First-principles data

## GeTa (Fdd2)
HISS+SOC results
theoretical band gap: 0.00 eV

## GeSi4Sn (P3m1), +1.6% strain along the [0001] axis, no transverse cell relaxation
r2SCAN meta-GGA results
theoretical band gap: 0.00 eV

## As2GaIn (Pmc21)
HSE06 hybrid DFT results
theoretical band gap: 0.71 eV
experiment: Ga0.5In0.5As (alloy, F-43m): band gap = 0.72 eV (polycrystal, 300 K, direct, n = 5e16 to 2.5e18 cm-3, photoconductivity)

## Se3Ta2 (P21/m), biaxial ε∥ = +1.2%, (100) plane
r²SCAN+SOC results
theoretical band gap: 0.00 eV

## Br6CdRhTl (P312), using the TlCdRhCl6 cell parameters
r²SCANh results
theoretical band gap: 2.24 eV

## Nb3WO8 (Pm-3m), +1.6% uniaxial strain along [111]
HSE06 hybrid DFT results
theoretical band gap: 0.00 eV

## Cl2Li4O (I4/mmm)
DD-r²SCANH results
theoretical band gap: 8.72 eV

## AsGa5PSb3 (R3m), biaxial ε∥ = +1.6%, (10-10) plane
BEEF-vdW results
theoretical band gap: 0.00 eV

## AlLa3 (Pm-3m)
WC results
theoretical band gap: 0.00 eV
experiment: band gap = 0 eV (a metal, no gap)

## BaHfN2 (P4/nmm)
HSE06 hybrid DFT results
remark: doubtful: the pseudopotential, basis or grid may have caused an error
theoretical band gap: 2.02 eV
experiment: band gap = 2.17 eV (polycrystal, optical absorption edge)

## In5PSb4 (R3m), +3% biaxial strain in the (0001) plane
DFT-LDA results
theoretical band gap: 0.00 eV

## S5SeZn6 (P31m)
HSE06 hybrid DFT results
theoretical band gap: 3.26 eV

## O8TiZn6 (Fm-3m), -1.5% strain applied along the [111] axis
HISS results
theoretical band gap: 4.37 eV

## NbS2Te2W (P-6m2)
HSE06 hybrid DFT results
theoretical band gap: 0.00 eV

## PS2ScSe2 (C2)
HSE06 hybrid DFT results
theoretical band gap: 1.91 eV

## NiPtSi4 (P4/mmm)
r2SCAN meta-GGA results
theoretical band gap: 0.00 eV

## Ir2MoTa (Pmmm)
HSE06 hybrid DFT results
theoretical band gap: 0.00 eV

## CaSbO2Cl (P21/m)
DD-r²SCANH+SOC results
theoretical band gap: 5.49 eV

## Hf2O8SiTi (I-4m2)
r²SCAN0 results
theoretical band gap: 6.58 eV

## barium nitride hydride (P-3m1)
r²SCAN+D3(BJ) results
theoretical band gap: 1.80 eV

## Ta2Se5 (C2/c)
r²SCAN+D3(BJ)-ATM results
theoretical band gap: 0.17 eV

## Cl6CsLiTe (P312)
evGW0@PBEsol results
theoretical band gap: 5.30 eV

## TiZn (P4/nmm), using the TiAg cell parameters
DFT (PBEsol) results
theoretical band gap: 0.00 eV

## lithium tetrachlorogallate (I-4)
HSEsol results
theoretical band gap: 6.37 eV